{"compound": "Pb5CdSe3Te3", "space_group": "P3m1, #156", "method": "PBEsol", "remark": "without LO-TO splitting", "highest Γ-point phonon frequency [cm⁻¹]": 139}
{"compound": "In2GaAsPSb", "space_group": "Cm, #8", "system": "sheared by +3.38% between the [100] and [010] axes", "method": "PET-MAD-S 1.6 (machine-learned potential)", "frequency of the lowest Γ-point optical mode (negative values denote imaginary frequencies) [cm⁻¹]": 54.69}
{"compound": "Mg6CdZnTe8", "space_group": "P4/mmm", "method": "PBEsol", "E_form [eV/atom]": -0.66}
{"compound": "BaGaBi", "space_group": "P3m1, #156", "method": "LDA", "volume per atom [Å^3/atom]": 31.6}
{"compound": "BaMgSe2", "space_group": "P63/mmc, #194", "method": "SCAN", "volume per atom [Å^3/atom]": 27.3}
{"compound": "In4AlGaN6", "space_group": "Pm, #6", "system": "+1% uniaxial strain parallel to [100]", "method": "PET-OMat-S (machine-learned potential)", "volume per atom [Å^3/atom]": 14.4}
{"compound": "NaBaAlH6", "space_group": "F-43m, #216", "method": "r2SCAN", "volumetric mass density [g cm⁻³]": 2.825, "⟨d_NN⟩ [Å]": 1.960, "lattice parameter along the a axis [Å]": 7.689, "average Ba-site bond length (12 nearest neighbors) [Å]": 2.724}
{"compound": "Cs3KLi2P2", "space_group": "Pm", "system": "+3.38% shear strain between [001] and [010]", "method": "PET-OMAD-S (machine-learned potential)", "total energy per atom referenced to zero strain [meV atom⁻¹]": 0.999, "σ_shear [GPa]": 0.290}
{"compound": "Ba2SrAl2As4", "space_group": "C2/m, #12", "method": "PBEsol", "volume per atom [Å^3/atom]": 27.3}
{"compound": "In2GaBSb4", "space_group": "Pmm2, #25", "method": "optB88-vdW", "remark": "doubtful: it includes the strain energy of another functional's geometry", "E_form [eV/atom]": 0.15}
{"compound": "TiSnPtSe6", "space_group": "P312, #149", "system": "external pressure of 1.5 GPa", "method": "SCAN+rVV10", "volume per atom [Å^3/atom]": 23.1}
{"compound": "Li2SrCaSb2", "space_group": "P-3m1, #164", "method": "PET-MAD-S 1.6 (machine-learned potential)", "frequency of the lowest Γ-point optical mode (negative values denote imaginary frequencies) [cm⁻¹]": 81.07}
{"compound": "CaGaH5", "space_group": "P21", "system": "+3% biaxial strain in the (001) plane", "method": "HSE06", "theoretical E_g^dir [eV]": 4.082, "total energy per atom referenced to zero strain [meV atom⁻¹]": 4.371, "average in-plane stress (σ_xx + σ_yy)/2 (tensile > 0) [GPa]": 2.079}
{"compound": "YCu2Ge2", "space_group": "I4/mmm, #139", "method": "MN15-L", "near-Fermi-level density of states (DOS, window half-width ≈ 0.2 eV) [states/eV per atom]": 0.217}
{"compound": "MgRu2Ge2", "space_group": "I4/mmm, #139", "method": "LAK", "volume per atom [Å^3/atom]": 17.6}
{"compound": "ScCu5S", "space_group": "P4/mmm", "method": "r2SCAN", "E_form [eV/atom]": -0.03}
{"compound": "Ni2Te", "space_group": "Cmcm", "system": "+1% biaxial strain in the (010) plane", "method": "HSE06", "near-Fermi-level density of states (DOS, window half-width ≈ 0.2 eV) [states/eV per atom]": 0.533}
{"compound": "CoNi3", "space_group": "I4/mmm, #139", "method": "GAM", "net spin moment [μB/atom]": 0.97, "experiment": "CoNi3 (Fm-3m): saturation moment per atom 0.9 μB (extrapolated to 0 K and infinite field, magnetic induction)"}
{"compound": "Ti2Nb3", "space_group": "R-3m, #166", "system": "keeping the Ti2W3 lattice", "method": "OFR2", "near-Fermi-level density of states (DOS, window half-width ≈ 0.2 eV) [states/eV per atom]": 1.411}
{"compound": "In3Al3P5As", "space_group": "P3m1, #156", "method": "r2SCAN", "volume per atom [Å^3/atom]": 23.4}
{"compound": "KO", "space_group": "P42/mnm", "method": "r2SCAN", "remark": "doubtful: two programs disagree under PBEsol", "volume per atom [Å^3/atom]": 20.2, "experiment": "KO (Cmce): volume 19.10 Å³/atom (diffraction)"}
{"compound": "Cd5HgS4Se2", "space_group": "P3m1, #156", "method": "Stillinger-Weber (force field)", "isotropic shear modulus μ (Hill approximation) [GPa]": 34.71, "VRH Young's modulus [GPa]": 87.19, "elastic stiffness coefficient c11 [GPa]": 108.1, "elastic stiffness coefficient c12 [GPa]": 37.27, "elastic stiffness coefficient c13 [GPa]": 33.19, "elastic stiffness coefficient c33 [GPa]": 112.5}
{"compound": "alpha-N", "space_group": "Pa-3", "system": "at 2 GPa", "method": "HSE06+D3", "remark": "doubtful: the result may have an error that comes from the set-up or the analysis", "frequency of the lowest Γ-point optical mode (negative values denote imaginary frequencies) [cm⁻¹]": -26.30}
{"compound": "AgAuBr2Cl2", "space_group": "P-1, #2", "method": "r2SCAN+D3(BJ)-ATM+SOC", "E_form [eV/atom]": -0.53}